1. Li2PbGeS4 (I-4): DFT (PBEsol) density 3.721 g/cc, mean NN distance 2.364 Å, cell parameter a 5.743 Å, length of lattice vector c 11.42 Å, average of the 4 shortest interatomic distances from the S site 2.501 Å [experiment: Li2PbGeS4 (tetragonal, I-42m): density 4.244 g/cm³ (173 K, calculated from X-ray cell)]
2. YScAlN3 (Imm2): DFT (PBEsol) density 4.912 g/cc, mean NN distance 2.152 Å, cell parameter a 3.141 Å, b lattice parameter 4.626 Å, length of lattice vector c 9.439 Å, average of the 6 shortest interatomic distances from the Al site 2.188 Å
3. Ga2S2Te (I4/mmm): DFT (PBEsol) (remark: doubtful) density 5.737 g/cc
4. MnGeSSe (Pmn2_1): rev-vdW-DF2 density 4.995 g/cc, mean NN distance 2.549 Å, cell parameter a 3.855 Å, b lattice parameter 10.68 Å, length of lattice vector c 3.853 Å, average of the 3 shortest interatomic distances from the Mn site 2.606 Å
5. Ir2PtNiGe4 (Pm): DFT (PBE) density 12.30 g/cc, mean NN distance 2.455 Å, cell parameter a 5.494 Å, b lattice parameter 3.669 Å, length of lattice vector c 6.218 Å, conventional-cell β 90.05 deg
6. InB5N5P (P3m1): r2SCAN+D3(BJ) density 3.806 g/cc, mean NN distance 1.649 Å, cell parameter a 2.640 Å, length of lattice vector c 19.51 Å, average of the 3 shortest interatomic distances from the In site 2.214 Å
7. ordered MgS0.8Se0.2 (R3m): DFT (PBE) density 2.290 g/cc, mean NN distance 2.476 Å, cell parameter a 4.069 Å, length of lattice vector c 49.89 Å, average of the 4 shortest interatomic distances from the Mg site 2.493 Å
8. barium aluminum niobate (P4/mmm): DFT (PBE) density 6.149 g/cc, mean NN distance 2.152 Å, cell parameter a 4.043 Å, length of lattice vector c 8.103 Å, average of the 6 shortest interatomic distances from the Al site 2.038 Å
9. AlV2O4 (Fd-3m): r2SCAN meta-GGA density 4.494 g/cc, mean NN distance 1.871 Å, cell parameter a 8.292 Å, average of the 4 shortest interatomic distances from the Al site 1.789 Å [experiment: a = 8.192 Å (diffraction)]
10. ordered SnIn0.5Al1.5O4 (Cm): DFT (PBEsol) density 4.942 g/cc, mean NN distance 1.909 Å, cell parameter a 22.83 Å, b lattice parameter 3.131 Å, length of lattice vector c 5.397 Å, conventional-cell β 102.2 deg
11. Cu2CdSiO4 (P4mm): rVV10 density 6.033 g/cc, mean NN distance 2.030 Å, cell parameter a 3.719 Å, length of lattice vector c 6.597 Å, average of the 4 shortest interatomic distances from the Si site 1.914 Å
12. K2PtCl6-type rubidium hexachlorozirconate: r2SCAN meta-GGA density 2.979 g/cc, mean NN distance 2.723 Å, cell parameter a 10.19 Å, average of the 6 shortest interatomic distances from the Zr site 2.472 Å [experiment: density 2.94 g/cm³ (298 K), a = 10.18 Å (K2PtCl6 type)]
13. La2TiScO6 (P4/mmm): DFT (PBEsol) density 6.196 g/cc, mean NN distance 2.132 Å, cell parameter a 3.969 Å, length of lattice vector c 7.937 Å, average of the 6 shortest interatomic distances from the Sc site 2.003 Å
14. GeSb2Se4 (I-4m2): DFT (PBEsol) density 5.903 g/cc, mean NN distance 2.791 Å, cell parameter a 5.649 Å, length of lattice vector c 11.14 Å, mean first-shell distance at the Se site 2.817 Å
15. fluorite MgF2 (Fm-3m): DFT (PBE) density 3.331 g/cc, mean NN distance 2.161 Å, cell parameter a 4.990 Å, average of the 8 shortest interatomic distances from the Mg site 2.161 Å [experiment: MgF2 (tetragonal, P42/mnm): density 3.177 g/cm³ (single crystal, 298 K)]
16. wurtzite gallium(III) antimonide (P6_3mc): DFT (PBE) density 5.296 g/cc, mean NN distance 2.688 Å, cell parameter a 4.381 Å, length of lattice vector c 7.224 Å, average of the 4 shortest interatomic distances from the Sb site 2.691 Å [experiment: GaSb (F-43m): density 5.61 g/cm³ (300 K)]